Simulation summary

crystal  space group  system  measured  functional  remark  cell volume per atom [Å3/atom]
ZnPd2Mo  I4/mmm  -  -  HSE  -  14.6
Ag4Cu4Ge  I4/mmm  -  -  vdW-DF-cx  -  14.5
CrCo5  P-62m  -  -  GGA-PBEsol  doubtful  10.2
SnGe8Si3  Pmm2  -  -  GGA-PBEsol  -  22.9
Zn3CdSiO6  R3m  -  -  PBEsol0+SOC  -  11.0
Li4Cl3Br  Pm-3m  +2.4% biaxial strain in the (001) plane  -  HSE  -  18.3
As4Se3  R-3m  -  -  MACE-MPA-0+D3(BJ) (machine-learned potential)  -  22.3
ZnAgYLa  F-43m  -  -  MS2  -  24.9
SnZnCu2O4  C2/m  -  -  r²SCAN  -  12.4
NbBiBa2O6  R-3  -2% biaxial strain in the (0001) plane  -  r2SCAN+D3(BJ)-ATM  -  15.4
vacancy-ordered double perovskite SnCs2Br6  -  -  -  GGA-PBEsol  -  35.1
Rh2MgB2  I4/mmm  -  -  r2SCAN+rVV10  -  11.5
CrSi2-type TaGe2  -  at 15 GPa  TaGe2 (P6222) at ambient pressure: volume = 15.79 Å³/atom (diffraction)  PET-OMAD-S (machine-learned potential)  -  14.6
BiNa2CsBr6  R3  +2.4% biaxial strain in the (0001) plane  -  PET-OMat-S (machine-learned potential)  -  38.4
XeF2  I4/mmm  at 4 GPa  -  vdW-DF3-opt1  -  17.4
GaLuZnSe2STe  P1  -  -  HISS  -  27.5
Au2RbCsO4  Amm2  at 2 GPa  -  HSE  -  21.6
MgCdPt2In2  P-4m2  -  -  PET-OMAD-S (machine-learned potential)  -  21.1
chalcopyrite TlCuSe2  -  -  volume = 24.81 Å³/atom (diffraction)  PET-OMat-S (machine-learned potential)  -  26.6
TiAl  P-6m2  -  -  LAK  -  17.0
Ti8Si5C  I-4  -  -  GGA-PBEsol  -  14.4
FeMo2  P-3m1  at 2.5 GPa  -  SevenNet-l3i5 (machine-learned potential)  -  14.0
CuLaO2  Pmma  -  CuLaO2 (R-3m): volume = 18.10 Å³/atom (diffraction)  vdW-DF2  -  17.4
η-Ti3N2  -  at 5 GPa  -  GFN1-xTB (tight binding)  -  10.6
Ga3AlP3As  Pm  -  -  LDA  -  20.3
Ba2HgO2Br2  C2/m  +1.2% uniaxial strain along [001]  -  r²SCAN  -  26.8
calcite CaCO3  R-3c  -  volume = 12.27 Å³/atom (diffraction)  GGA-PBEsol  -  12.2
SnBi2CaO6  R3  +0.5% uniaxial strain along [11-20]  -  r²SCAN  -  14.8
Zr2AgZn  P4/mmm  -  -  rev-vdW-DF2  -  18.9
GaCdZr4  I422  -  -  HSEsol+SOC  -  20.9
B5P4Sb  Imm2  -  -  r²SCAN  -  12.8
YCo4Ga  F-43m  -1% uniaxial strain along [001]  -  HSE  -  15.1